Computed values

DD-r2SCANH gives Hg2SnZn3S6 (P1) (-2.4% uniaxial deformation along [100]) a calculated band gap of 1.48 eV. HSE06 gives Sb2SSe2 (P-3m1) a calculated band gap of 0.33 eV. When Sb2SSe2 (alloy, Pnma) is measured, the band gap is 1.25 eV (nanostructure, optical absorption). r2SCAN predicts that CuAgCo2 (R-3m) (AFM ↑↑↓↓) has a calculated band gap of 0.00 eV. HISS gives PbNi5As (P4/mmm) a calculated band gap of 0.00 eV.